How well do first-principles methods describe D019 MoRh3 (P63/mmc)?

### Volume
| source | value | notes |
|---|---|---|
| PBEsol | 13.79 Å³/atom | calculated |
| r2SCAN | 14 Å³/atom | calculated |
| CHGNet 0.3.0 (machine-learned potential) | 14.47 Å³/atom | calculated |
| SevenNet-0 (machine-learned potential) | 14.48 Å³/atom | calculated |
| MACE-MPA-0 (machine-learned potential) | 14.27 Å³/atom | calculated |
| PET-OMAD-S (machine-learned potential) | 13.77 Å³/atom | calculated |
| LDA | 13.55 Å³/atom | calculated |
| HSE06 | 13.74 Å³/atom | calculated |
| PBE | 14.29 Å³/atom | calculated |
| HSE12s | 13.6 Å³/atom | calculated |
| PET-OMat-S (machine-learned potential) | 14.27 Å³/atom | calculated |
| TM | 14.01 Å³/atom | calculated |
| measured | 14.02 Å³/atom | diffraction |

### Lattice constant c
| source | value | notes |
|---|---|---|
| PBEsol | 4.318 Å | calculated |
| PBE | 4.367 Å | calculated |
| r2SCAN | 4.336 Å | calculated |
| measured | 4.35 Å | diffraction |

### Lattice constant a
| source | value | notes |
|---|---|---|
| PBEsol | 5.43 Å | calculated |
| PBE | 5.498 Å | calculated |
| r2SCAN | 5.461 Å | calculated |
| measured | 5.456 Å | ε, MgCd3 type |